KSrTaO4 (P3m1) was studied in HSE06 hybrid DFT, where its theoretical energy gap equals 5.3 eV. Within r2SCAN meta-GGA, Ir2Sn3Bi3 (R-3) is found to have a formation enthalpy of 0.0 eV atom⁻¹. Hf5Nb2Te4 (I4mm) was studied in DFT (PBE), where its cell volume per atom equals 25 Å³ per atom. rubidium tribromide (R-3m) was studied in r2SCAN+rVV10, where its formation enthalpy equals -0.9 eV atom⁻¹. Experiment gives RbBr3 (Pnma) a formation enthalpy of -100 kcal/mol (298 K). trinickel disulfide (P2_13) was studied in r2SCAN meta-GGA, where its theoretical energy gap equals 0.0 eV. When Ni3S2 (R32) is measured, the band gap is 0 eV (a metal, no gap). Within r2SCAN meta-GGA, BaSrCrRuO6 (F-43m) is found to have a formation enthalpy of -2.4 eV atom⁻¹. Within HSE06 hybrid DFT, Li3LuO3 (P-31m) is found to have a theoretical smallest valence-to-conduction band separation at the same k-point of 6.46 eV and a volumetric mass density of 5.54 g cm⁻³. Within r2SCAN+U, barium monoferrite (P31m) is found to have a total magnetic moment per atom of 0.0 μB/atom.